Computed values

Crystal; Space group; Case; Method; Remark; Result; measured
Sc8As3Te4S; R-3m; neutral As-on-Sc antisite defect (next to 2 As, 1 S and 3 Te), vs. pure elements, 32 atoms/cell; HSE06 hybrid DFT; doubtful: it includes the strain energy of another functional's geometry; formation energy 3.15 eV; -
Ni6InSn; P4/mmm; neutral In vacancy, 32-atom cell; r2SCAN meta-GGA; -; "density of states within about 0.4 eV of the Fermi level 0.761 states/eV per atom; spin polarisation near the Fermi level -48.14 %; largest spin moment on one atom 0.495 μB"; -
Ti3C2O; C2/m; neutral Ti vacancy (site 1 of 2), 36-atom cell; rev-vdW-DF2; -; density of states within about 0.4 eV of the Fermi level 0.299 states/eV per atom; -
SrMgAg(100); Pnma; slab thickness = 7.7 Å; HSE06 hybrid DFT; doubtful; density of states within about 0.2 eV of the Fermi level 0.438 states/eV per atom; -
Sc2O(110); I4_1/amd; slab thickness = 10.8 Å; DFT (PBEsol); -; surface energy 1.76 J/m2; -
Hf2NbC3; P-3m1; neutral C vacancy (next to 3 Hf and 3 Nb), vs. pure elements, 24 atoms/cell; PET-OMAD-S (machine-learned potential); -; formation energy 1.26 eV; -
ScRu2P2; I4/mmm; (100) surface, 7.9 Å film; r2SCAN+SOC; -; work function 4.48 eV; -
IrSn4(100); P4/nbm; slab thickness = 6.3 Å; HSE06 hybrid DFT; -; theoretical band gap 0.00 eV; bulk IrSn4 (I41/acd): band gap 0 eV (a metal, no gap)
ordered BaTe0.75Se0.25; Im-3m; -; PET-OMAD-S (machine-learned potential); doubtful: the cell and its end members may not have kept one structure; energy of mixing from BaTe and BaSe in the Pm-3m structure 22.45 meV/atom; -
Ti3Ru; P4/mmm; -; r2SCAN meta-GGA; -; "density of states within about 0.2 eV of the Fermi level 1.187 states/eV per atom; mean Fermi velocity 2.856 10⁵ m/s"; -
Mg2SiO4; Cmc21; Nb substituting for Si, 1 in 6; r2SCAN+rVV10; -; "net spin moment of the cell 1 μB; largest spin moment on one atom 0.457 μB"; -
Pd7CuP2(100); I4/mmm; slab thickness = 3.9 Å; DFT (PBEsol); -; work function 4.80 eV; -
Sr3Rh2Cu; R-3c; -; DFT-LDA; -; density of states within about 0.4 eV of the Fermi level 0.648 states/eV per atom; -
Sc5IrNi4(110); P4/mmm; slab thickness = 4.4 Å; DFT (PBEsol); doubtful; density of states within about 0.2 eV of the Fermi level 0.776 states/eV per atom; -
Ag2SnS2Te; Cmc21; (100) surface, 12.3 Å film; HISS; doubtful: it includes the strain energy of another functional's geometry; surface energy 0.18 J/m2; -
Cd5CuZnSTe6; P1; two solute atoms far from each other; r2SCAN meta-GGA; -; interaction energy of the pair (negative for attraction) -0.155 eV; -
CrTiTaC3; Cm; neutral Ta vacancy (site 1 of 2), 24-atom cell, from the pure elements; MACE-MPA-0 (machine-learned potential); doubtful; formation energy 5.17 eV; -
Cd3STe2; Imm2; -; HSE06 hybrid DFT; -; "lattice constant a 4.480 Å; lattice constant b 13.47 Å; lattice constant c 6.310 Å; density 5.448 g/cm³; mean distance to the nearest neighbour 2.651 Å; shortest distance between two atoms 2.552 Å"; -
ScCu9Ga2; C2/m; -; DFT (PBEsol); -; density of states within about 0.4 eV of the Fermi level 0.468 states/eV per atom; -
Sn2Si6C2Ge5P; P1; dopants on nearby sites; AM05; doubtful: it includes the strain energy of another functional's geometry; interaction energy of the pair (negative for attraction) 0.087 eV; -
Y3Te2Se(110); I4/mmm; slab thickness = 8.9 Å; r2SCAN meta-GGA; -; surface energy 0.44 J/m2; -
HfCu4Al; F-43m; neutral Cu-on-Hf antisite defect, calculated in a cell of 48 atoms; HISS; -; density of states within about 0.4 eV of the Fermi level 0.265 states/eV per atom; -
ScAl2N3; Cm; neutral Al-on-Sc antisite defect (site 2 of 2), calculated in a cell of 36 atoms; r2SCAN meta-GGA; -; "theoretical widest gap near the Fermi level 4.004 eV; theoretical gap between filled and empty levels 4.004 eV"; -
Cd3ZnS2Te2; Pmm2; neutral Cd vacancy (next to 4 Te), 32-atom cell, from the pure elements; PET-OMat-S (machine-learned potential); -; formation energy 1.91 eV; -